Computed values

compound	symmetry	system	expt.	method	remark	result
LaMnAl	Imma	-	-	GGA-PBEsol	-	net magnetic moment μ 0.00 μB/atom
trigonal MnPdPtO₆	P3̄1c	-	-	revPBE0	-	calculated band gap E_g 3.11 eV
monoclinic NbPtS₄	P2/m	-	-	LDA	doubtful: it includes the strain energy of another functional's geometry	ΔE_f -0.69 eV atom⁻¹
rhombohedral perovskite LaGaO₃	-	-	-	r²SCAN	doubtful	hole eff. mass (directional harmonic avg.) 1.320 m₀
tetragonal Pt₅Ag	P4/mmm	-	-	MS-B86bl	-	calculated band gap E_g 0.00 eV
tetragonal Ti₂RuNi₂Pt₅	P4/mmm	-	-	N12	-	density of states within about 0.2 eV of the Fermi energy 1.342 states/eV per atom; spin polarization near E_F -6.78 %; largest local magnetic moment (spin contribution) 0.144 μ_B
4H-SiC	-	initial symmetry P63mc, configuration 2	formation enthalpy = -66.6 kJ/mol, or -0.345 eV/atom (4H)	GGA-PBEsol	-	ΔE_f -0.27 eV atom⁻¹
Ag3Ge	Pmmn	-	-	r²SCAN	-	reflectivity at 589 nm 62.44 %; real part of the complex refractive index at 589 nm 3.351; imaginary refractive index (589 nm) 4.093; real part of the complex refractive index at 193 nm 1.004; imaginary refractive index (193 nm) 1.667
trigonal Nb₃Ti₂Se₇Te₃	P3m1	-	-	rev-vdW-DF2	-	V/N 23.1 A^3/atom
BeSe2	Pnnm	at 2 GPa	-	SCAN	-	V/N 17.3 A^3/atom
rhombohedral Zr₅Si₄	R3̄m	biaxial ε_∥ = +0.75%, (0001) plane	unstrained Zr5Si4 (P41212): density = 5.682 g/cm³ (X-ray)	r²SCAN	-	cell length a 3.991 Å; unit-cell parameter c 39.89 Å; crystallographic density D_x 5.147 g cm⁻³; mean NN distance 2.664 Å; min. Si–1NN distance 2.610 Å; d_max from Si to its first coordination shell 2.763 Å
C10H12N2	Cc	at 1.5 GPa	C10H12N2 (Cc) at ambient pressure: volume = 8.86 Å³/atom (100 K, diffraction)	rVV10	-	V/N 8.0 A^3/atom
monoclinic C₁₃H₁₀N₄Te₅	C2	biaxial ε_∥ = +0.75%, (010) plane	-	r²SCAN+D4+SOC	doubtful	average electron effective mass 2.86 m₀
monoclinic ordered Sn₀.₂₅Ge₀.₇₅O₂	C2/m	-	-	mBJ	-	average electron effective mass 0.29 m₀
trigonal Ba₃P₂O₂Te₆	P3̄m1	-	-	MACE-MPA-0 (machine-learned potential)	-	lowest zone-center optical phonon frequency (negative if imaginary) -27.58 1/cm
tetragonal Rb₂TiBrCl₅	I4mm	uniaxial [110] strain of +2.25%	-	r²SCAN	-	E(ε) − E(0) 0.493 meV per atom; longitudinal stress in uniaxial tension (+) or compression (−) 0.340 GPa
LiZnAs	P63mc	-	-	PET-OMat-S (machine-learned potential)	-	incompressibility 53 GPa
AgSb2F12	P-1	-	-	HSE06+D3(BJ)	-	density of states within about 0.4 eV of the Fermi energy 0.164 states/eV per atom
cubic TiRu₂Si	Fm3̄m	[110] axis strained by +1%, remaining dimensions unchanged	unstrained TiRu2Si (Fm-3m): band gap = 0.24 eV (polycrystal)	TM	-	calculated band gap E_g 0.00 eV
hexagonal CdS	-	uniaxial [11̄00] strain of -0.5%	unstrained CdS (P63mc): band gap = 2.4 eV (295 K)	HSE06	-	calculated band gap E_g 2.18 eV
orthorhombic Ir₂C	Pnnm	-	-	HSE06	-	density of states within about 0.2 eV of the Fermi energy 0.373 states/eV per atom
Fe7Pt	P4/mmm	-	-	OFR2	-	density of states within about 0.2 eV of the Fermi energy 0.515 states/eV per atom; spin polarization near E_F -22.91 %; largest local magnetic moment (spin contribution) 2.715 μ_B
C2H10N2Te5	P21212	-	-	HSE06+D3(BJ)	-	calculated band gap E_g 0.00 eV
La4Ni8CuAgSb6	I-42m	-	-	r²SCAN	-	ΔE_f -0.68 eV atom⁻¹
Nb2Mn	I4/mmm	-	-	HSE06	-	density of states within about 0.2 eV of the Fermi energy 0.376 states/eV per atom; Fermi-surface average of v_F 6.923 10⁵ m/s
monoclinic Li₂Au₂SeS	C2/m	biaxial ε_∥ = -0.5%, (010) plane	-	r²SCAN	-	E(ε) − E(0) 0.194 meV per atom; average in-plane stress (tensile positive) -0.210 GPa
trigonal HfZrTaS₆	P3m1	1 GPa	-	r²SCAN+D3(BJ)	-	cell length a 3.537 Å; unit-cell parameter c 17.27 Å; crystallographic density D_x 5.706 g cm⁻³; mean NN distance 2.515 Å; min. Hf–1NN distance 2.512 Å; d_max from Hf to its first coordination shell 2.515 Å
triclinic C₁₈H₄F₄N₄Te₄	P1̄	-	-	LDA	doubtful: it relaxed to a cell whose proportions differ from the given one's by over 8%	V/N 12.9 A^3/atom
monoclinic AlGaIn₆N₆Sb₂	Cm	-	-	SG4	-	density of states within about 0.4 eV of the Fermi energy 0.203 states/eV per atom
orthorhombic K₂TlAs	Amm2	-	-	r²SCAN	-	G_Hill 8.47 GPa; E_VRH 21.88 GPa; Poisson's ratio ν_H in the Hill approximation 0.292; polycrystalline P-wave velocity 2.647 km/s; polycrystalline transverse sound velocity 1.435 km/s; Debye temperature derived from elastic moduli 144.2 K
rhombohedral Y₃InTe₆	R3m	lattice fixed to that of Bi₃InTe₆	-	HSE06+D3(BJ)	-	calculated minimum direct band gap 1.552 eV
orthorhombic RuPt₄NiSi₄	Amm2	-	-	PET-OMat-S (machine-learned potential)	without LO-TO splitting	maximum zone-center phonon frequency (no LO-TO splitting) 383 1/cm